First-principles data

Task: estimate the MACE-MPA-0 (machine-learned potential) result for corundum-type gallium oxide.
Answer: volume 10 Å³ per atom
Experiment gives Ga2O3 (C2/m) a volume of 10.44 Å³/atom (273 K, diffraction).

Q: What does PET-OMat-S (machine-learned potential) give for ordered Si0.5Ge0.5 (space group P6_3mc) (-4.5% biaxial strain in the (0001) plane) (remark: without LO-TO splitting)?
A: The highest-frequency Γ mode without LO–TO splitting is 516 cm⁻¹.
As measured, Si0.5Ge0.5 (diamond-type random alloy, Fd-3m) has a highest zone-centre phonon of 490 cm⁻¹ (film, 300 K, Raman scattering).

Task: estimate the LDA (VWN) result for CrVS4 (space group P-6m2) (+0.75% biaxial strain in the (0001) plane).
Answer: net spin moment 0.0 μB/atom

Q: What does GGA-PBE give for MnZnO2 (space group P3m1) (spins alternating (0001) planes)?
A: The highest spin moment of any atom is 4.256 Bohr magnetons.

Q: What does GGA-PBEsol give for ferroelectric LiTaO3 (space group R3c) (started as Cc) (remark: doubtful: it includes the strain energy of another functional's geometry)?
A: The relative energy E_rel (reference: C2/c structure) is -56.28 meV per atom.

Q: What does GGA-PBE give for an atomically thin sheet of copper(I) iodide (-3% uniaxial strain in its plane, at right angles to a shortest lattice vector)?
A: The total energy per atom referenced to zero strain is 3.684 meV per atom and the uniaxial stress (tension positive) is -1.002 N/m.

Q: What does r²SCAN give for In2Al2S5O (space group C2) (-2% uniaxial strain along [100])?
A: The hole eff. mass (directional harmonic avg.) is 0.678 mₑ, the total energy per atom referenced to zero strain is 2.462 meV per atom and the longitudinal stress in uniaxial tension (+) or compression (−) is -2.233 GPa.

Task: estimate the HSE06@PBE result for hexagonal boron nitride (+1% biaxial strain in the (0001) plane).
Answer: computed energy gap 4.7 eV
As measured, unstrained BN (hexagonal, P63/mmc) has a band gap of 6.4 eV (approximate).

Q: What does LDA (VWN) give for an atomically thin sheet of HfMoS4?
A: The computed energy gap is 0.0 eV.

Q: What does PET-OMat-S (machine-learned potential) give for V2Al (space group P42/mnm) (-2.4% biaxial strain in the (001) plane)?
A: The total energy per atom referenced to zero strain is 12.74 meV per atom and the avg. in-plane stress (+ = tension) is -6.375 GPa.

Task: estimate the LDA result for CoPt (space group R-3m).
Answer: volume 13 Å³ per atom
When CoPt (P4/mmm) is measured, the volume is 13.34 Å³/atom (diffraction).

Q: What does SevenNet-l3i5 (machine-learned potential) give for ScGa2AlO6 (space group R3) (+1.5% shear strain between [0001] and [11-20])?
A: The total energy per atom referenced to zero strain is 0.546 meV per atom and the τ is 1.134 GPa.